Simulation summary

monoclinic Ta₅Al in C2/m, #12 was studied in HISS, where its computed band gap equals 0.0 eV. tetragonal TaRh₆Ga in P4/mmm, #123 was studied in r2SCAN, where its computed band gap equals 0.0 eV. Ti3Cu2In3 in P-62m (+1.6% biaxial strain in the (0001) plane) was studied in TM, where its computed band gap equals 0.0 eV. Within HSE03, VCo in Pm-3m (+3% uniaxial strain along [111], other dimensions held) is found to have a computed band gap of 0.0 eV. hexagonal NaICl₂ in P6₃/mmc, #194 was studied in HSE12, where its computed band gap equals 3.0 eV. Bi2O2Se in I4/mmm (+0.75% shear strain between [001] and [100]) was studied in HISS+SOC, where its computed band gap equals 1.2 eV. Within LDA, MnFe4Pd2Ni in P4/mmm is found to have a computed band gap of 0.0 eV. monoclinic Pb₃SeSI₂ in Cm, #8 was studied in HSE06, where its computed band gap equals 2.0 eV. tetragonal Co₂TiSi₂ in I4/mmm, #139 was studied in r²SCAN+rVV10, where its computed band gap equals 0.0 eV. cubic potassium hexabromotellurate(IV) was studied in HSE06, where its computed band gap equals 2.6 eV. In experiments on K2TeBr6 (P21/c), the optical gap is 2.17 eV (optical). orthorhombic SnGe₃Se₃Te in Amm2, #38 (+2% biaxial strain in the (100) plane, other dimensions held) was studied in HSE06, where its computed band gap equals 0.5 eV. monoclinic CuSnO₂ in C2/m, #12 (-4.5% biaxial strain in the (010) plane) was studied in HSE06+D3(BJ), where its computed band gap equals 1.8 eV. Within HSE06, rhombohedral Cd₂InSbO₆ in R3, #146 (+2.25% uniaxial strain along [0001], other dimensions held) is found to have a computed band gap of 2.2 eV. Within HSE06, monoclinic barium orthovanadate in C2/m, #12 is found to have a computed band gap of 5.5 eV. As measured, Ba3V2O8 (R-3m) has a band gap of 3.8 eV (powder, diffuse reflectance). Within LDA, monoclinic OsRuRh₈ in P2/m, #10 (-3% biaxial strain in the (100) plane) is found to have a computed band gap of 0.0 eV. Within PBEsol0, monoclinic AlGaSe₂ in Cm, #8 (on the lattice of AlGaTe2) is found to have a computed band gap of 1.6 eV.